formula, symmetry, system, lab value, theory, remark, result
AlBiHf₂Pt₂, "I4̄2d, No. 122", -, -, GGA-PBEsol, -, directionally averaged hole effective mass (harmonic mean) 0.530 m0
AlPt₂SbTi₂, "I4̄2d, No. 122", -, -, r²SCAN, -, strong-absorption onset (α = 10 μm⁻¹) 1.584 eV; 589 nm reflectivity 57.10 %; RI at 589 nm 5.177; absorption index k at 589 nm 3.180; RI at 193 nm 1.782; absorption index k at 193 nm 2.374
Al₄Mo, "Cm, No. 8", "Ge_Al defect (site 1 of 7), 1 in 24", -, GGA-PBEsol, -, substitution energy E_sub 0.1 eV
CuNi₃Y₂, "P6₃/mmc, No. 194", "V_Ni[0] defect, 36-atom cell, from the pure elements", -, GGA-PBEsol, -, formation energy E_f 2.2 eV
Sr3AsSb, Pmmn, "(100) surface, 4.7 Å film", -, HSE, -, calculated E_g (direct) 0.504 eV
AgCa₃Pd₂, "P4/mmm, No. 123", "(110) facet, 5.0 Å film", -, BEEF-vdW, -, calculated energy gap 0.0 eV
Cr₅Se₈Tl, "C2/m, No. 12", "Tlᵢ[0] defect, 28-atom cell, from the pure elements", -, LDA, doubtful: it includes the strain energy of another functional's geometry, formation energy E_f 0.0 eV
AgIn2SbTe2, Cmc21, "(100) surface, 13.7 Å film", -, HISS, -, calculated energy gap 1.1 eV
C₂Cr₃, "Cmcm, No. 63", "(110) facet, 5.3 Å film", -, GGA-PBEsol, -, "near-Fermi-level density of states (DOS, window half-width ≈ 0.2 eV) 0.826 states/eV per atom"
Se₅V, -, "Mo_V defect in a sheet, 1 in 6", -, HISS, -, net spin magnetisation per cell 5.49 Bohr magnetons; maximum site-projected spin moment 1.607 Bohr magnetons
K2Li2PbO4, C2/m, "neutral Li vacancy, 27-atom cell", -, AM05, -, calculated largest E_g near the Fermi energy 1.794 eV; calculated energy gap between occupied and unoccupied states 0.000 eV
In₃Ru, "P4₂/mnm, No. 136", "(100) facet, 7.0 Å film", -, GGA-PBEsol, -, work function 4.1 eV
Rh₅Sc₄Zr, "P4/mmm, No. 123", "(110) facet, 9.1 Å film", -, GGA-PBEsol, doubtful, "near-Fermi-level density of states (DOS, window half-width ≈ 0.2 eV) 0.619 states/eV per atom"
Cu₈In, "I4/mmm, No. 139", "(100) facet, 7.8 Å film", -, r²SCAN, doubtful, "near-Fermi-level density of states (DOS, window half-width ≈ 0.2 eV) 0.268 states/eV per atom"
Pt₅SbSi, "P4/mmm, No. 123", -, -, HSEsol, -, calculated energy gap 0.0 eV
orthorhombic SSn, "Pnma, No. 62", -, "band gap = 1.16 eV (orthorhombic (GeS-type, Pnma), single crystal, 20 K, x-polarised optical absorption)", HSE, -, calculated largest E_g near the Fermi energy 1.350 eV; calculated energy gap between occupied and unoccupied states 1.350 eV
thortveitite-type Mn₂O₇P₂, -, -, -, LDA, not the ground state, maximum site-projected spin moment 4.825 Bohr magnetons
AlB2-type B₂Mg, -, "Nb_Mg defect, 12.5% Nb", -, GGA-PBEsol, -, "near-Fermi-level density of states (DOS, window half-width ≈ 0.4 eV) 0.280 states/eV per atom"
GeSnTe₃, "P3̄1m, No. 162", -, -, optB86b-vdW, -, "near-Fermi-level density of states (DOS, window half-width ≈ 0.4 eV) 0.361 states/eV per atom"
Pt₃S₅Se, "Cm, No. 8", "two-dimensional (2D) nanosheet, 2 layers", -, HSE06+D3, -, calculated energy gap 1.7 eV
Hf₃Li₂N₆Zr, "Cm, No. 8", -, -, SCAN, doubtful: it includes the strain energy of another functional's geometry, excess enthalpy over a mechanical mixture of P3̄m1 LiHf₂N₃ and P3̄m1 LiZr₂N₃ 1.938 meV/atom
Cs2GeI4, I4/mmm, "(100) surface, 11.6 Å film", -, HSEsol, doubtful: it includes the strain energy of another functional's geometry, γ_surf 0.1 J/m^2
Fe₂Ru₂V₃, -, "(0001)-oriented slab, about 12 Å thick (on the ordered crystal's own axes)", -, GGA-PBEsol, doubtful, magnetic moment per atom 0.3 μB/atom
Mg₂S₅Se₃Zn₆, "P3m1, No. 156", "Ga_Zn defect (site 3 of 6), 1 in 18", -, DD-r2SCANH, -, calculated largest E_g near the Fermi energy 1.889 eV; calculated energy gap between occupied and unoccupied states 0.000 eV